Formula	Space group	System	measured	Theory	Result
Ti2VMo2	R-3m	-	-	DFT (r2SCAN)	maximum zone-center phonon frequency without the nonanalytic correction 267 cm⁻¹; wavenumber of the softest optical phonon 180 cm⁻¹; RMS phonon frequency 194 cm⁻¹
CoPt3Bi8	P2/m	-	-	DFT (r2SCAN)	plasma energy ħω_p (r2SCAN) 3.84 eV; r2SCAN resistivity of a square wire of width 8 nm at 300 K 37.1 micro-ohm cm; electrical resistivity due to phonon scattering at 77 K, calculated with Ziman's formula and the r2SCAN functional 4.05 micro-ohm cm; r2SCAN Drude scattering time τ at 300 K 16.8 fs; r2SCAN phonon-limited TCR at 300 K 0.346 % per K; resistivity anisotropy ρ_max/ρ_min (r2SCAN) 1.51
platinum silicide	P2_13	-	-	DFT (r2SCAN)	signed spin polarisation of the current (majority +, minority −) 0.00 %; minimum plasma frequency over all directions 1.14 eV; ħω_p (largest principal component) 1.14 eV; product of bulk resistivity and electron mean free path 112.2 10⁻¹⁶ Ω m²; ρλ along the best axis 112.2 10⁻¹⁶ Ω m²; resistivity × electron MFP, worst axis 112.2 10⁻¹⁶ Ω m²
antipolar orthorhombic zirconia	-	-	ZrO2 (monoclinic, P21/c): smallest direct gap = 5.3 eV (electron energy loss spectroscopy); ZrO2 (phase not stated): density = 6.1 g/cm³ (structural zirconia ceramic)	HSE06+D3	computed smallest direct band-gap energy E_g,dir 5.62 eV; density ρ 6.22 g/cm³; signed distance to the hull of all other phases (positive above) 6 meV/atom
HfCu4Cd (311)	F-43m	-	-	DFT (r2SCAN)	E_surf 1.86 J/m^2
Cu2MgSiSeS3	Cm	-	-	hybrid DFT (HSE06)	computed band gap E_g 2.68 eV
Y3C2	P-3m1	-	-	DFT (r2SCAN)	signed spin polarisation of the current (majority +, minority −) 0.00 %; minimum plasma frequency over all directions 1.05 eV; ħω_p (largest principal component) 2.53 eV; product of bulk resistivity and electron mean free path 32.7 10⁻¹⁶ Ω m²; ρλ along the best axis 23.8 10⁻¹⁶ Ω m²; resistivity × electron MFP, worst axis 130.9 10⁻¹⁶ Ω m²
gallium nitride	-	-	-	r²SCAN+rVV10	net magnetic moment μ 0.00 Bohr magnetons per atom
rhombohedral bismuth telluride	R-3m	-	formation enthalpy = -77.4 kJ/mol (298 K)	hybrid DFT (HSE06)	ΔE_f -0.26 eV per atom
BiGa2Se4	P4/nnc	-	-	strained cells' levels (r²SCAN, without spin-orbit coupling)	deformation potential Ξ of the conduction band 1.3 eV
BaAg	Pnma	(101) surface	-	r²SCAN+rVV10	E_vac − E_F 2.29 eV
scheelite-type BaWO4	I41/a	temperature: 300	thermal conductivity = 2.32 W/(m K) (in the basal plane, at 323 K, by the laser flash method, on a single crystal)	hybrid DFT (HSE06)	lattice thermal conductivity along the most conductive direction at 300 K from the Boltzmann transport equation with HSE06 2.21 W/m·K; isotopically pure mean κ_L at 300 K (HSE06, BTE) 2.13 W/m·K; relative weight of the four-phonon channel in the scattering of phonons that carry heat, from HSE06-based Boltzmann transport at 300 K 9.7 %; phonon MFP at 50% of cumulative κ_L at 300 K from the HSE06 Boltzmann transport equation 14.8 nm; lattice thermal conductivity along the a axis at 300 K from the Boltzmann transport equation with HSE06 2.21 W/m·K; phononic thermal conductivity κ_ph parallel to the crystallographic b axis at 300 K from the BTE at the HSE06 level 2.21 W/m·K
Mg3PtCu2	P-3m1	-	-	Meep, on r²SCAN	wire-grid polarisation extinction ratio for 248 nm light 13.5 dB; WGP transmittance at 248 nm 38 %
AcAlO3	Pm-3m	-	-	HSE06, with r²SCAN's spin-orbit correction	computed bandgap of the photodiode absorber 5.45 eV
YMgIr	Pnma	-	-	DFT (r2SCAN)	density ρ 8.27 g/cm³; signed distance to the hull of all other phases (positive above) -42 meV/atom; cohesive energy per atom 5.03 eV per atom; N(E_F) 0.42 per eV per atom
Y3SnN	Pm-3m	-	-	r²SCAN, for the best-conducting or the mean polarisation	ħω_p of the lowest plasmon (most conductive polarisation or polarisation average) 0.79 eV